As measured, unstrained LuCoC2 (Amm2) has a band gap of 0 eV (a metal, no gap). At the HSE06 level, LuCoC2 (Amm2) (+0.75% shear strain between [001] and [010]) shows a theoretical band gap of 0.00 eV. At the HISS level, LiLa2NbO6 (P21/c) (+0.5% biaxial strain in the (001) plane) shows a theoretical band gap of 5.82 eV. According to LDA, cubic Na3PTe4 (No. 217) has a theoretical band gap of 0.00 eV. According to HSE06, monoclinic ordered HgS0.2Se0.2Te0.6 (No. 8) has a theoretical band gap of 0.00 eV. At the HSEsol level, monoclinic ScCuSnS3 (No. 11) (using the YCuSnS3 cell parameters) shows a theoretical band gap of 1.59 eV. According to PBEsol, orthorhombic CuZn2Ge (No. 25) has a theoretical band gap of 0.00 eV. At the HSE06 level, In3AlP3As (Amm2) (-2.4% biaxial strain in the (010) plane) shows a theoretical band gap of 1.63 eV. At the HSE06 level, monoclinic K2HfF4BrCl (No. 8) (at 6 GPa) shows a theoretical band gap of 6.43 eV.